In the lab, LiZnN (F-43m) shows a volume of 9.67 Å³/atom (diffraction). When half-Heusler lithium zinc nitride is calculated with DFT-PBE, the volume is 9.9 Å³/atom.

Measurements on ScRh (Pm-3m) find a = 3.206 Å (experimental lattice constant quoted from earlier work). When B2 ScRh (Pm-3m, #221) is calculated with r2SCAN+rVV10, the lattice constant a is 3.199 Å.

Experimentally, PdGe (Pnma) has a volume of 15.75 Å³/atom (diffraction). We ran BEEF-vdW on MnP-type PdGe (Pnma) and found that its volume is 17.0 Å³/atom.

When pyrite-type NiS2 (Pa-3) is calculated with OFR2 (remark: in its own antiferromagnetic order), the magnetic moment is 0.00 μB/atom.

In the lab, PtPb (P63/mmc) shows a volume of 21.49 Å³/atom (diffraction). We ran optB86b-vdW on PtPb (P63/mmc) and found that its volume is 22.5 Å³/atom.

Measurements on Y2SiO5 (C2/c) find an electronic permittivity of 3.11 (least principal value, infrared generalized ellipsometry). We ran DFT-r2SCAN on X2-yttrium orthosilicate and found that its electronic permittivity is 3.30.

In experiments on Rb (Im-3m), the volume is 88.23 Å³/atom (77 K, diffraction). We ran vdW-DF3-opt2 on body-centered cubic rubidium and found that its volume is 83.8 Å³/atom.

When Ni2SiO4 (Fd-3m) is measured, the bulk modulus is 227 GPa (spinel, isothermal, K' fixed at 4). We ran RPBE on γ-nickel orthosilicate and found that its bulk modulus is 180 GPa.

Experiment gives Sn (Fd-3m) a zone-centre LO phonon of 6 THz, or 200 cm⁻¹ (α, 90 K, inelastic neutron scattering). We ran DFT-r2SCAN on alpha-tin (remark: the same as without the splitting, since it has no polar mode) and found that its highest phonon at Γ with LO-TO splitting is 188 cm⁻¹.

Measurements on Ba2HgS5 (Pnma) find a volume of 27.67 Å³/atom (293 K, diffraction). We ran DFT-HSE06 on Ba2HgS5 (Pnma) and found that its volume is 28.2 Å³/atom.

When Heusler Pd₂TiIn is calculated with vdW-DF-cx, the magnetic moment is 0.00 μB/atom.

We ran r2SCAN+D4 on Pb₂MnO₄ (P-42₁c, #114) (remark: in its own antiferromagnetic order) and found that its magnetic moment is 0.00 μB/atom.

As measured, CsCuS6 (P-1) has a volume of 25.24 Å³/atom (diffraction). When CsCuS₆ (P-1, #2) is calculated with r2SCAN+rVV10, the volume is 24.7 Å³/atom.

When perovskite lanthanum scandate is calculated with HSEsol, the formation energy is -3.78 eV/atom.

We ran PBE+D3 on CdI2-type titanium dichloride (P-3m1, #164) and found that its spin moment of Ti is 0.52 μB.

When LuPd₃ (Pm-3m, #221) is calculated with vdW-DF-cx, the formation energy is -0.90 eV/atom.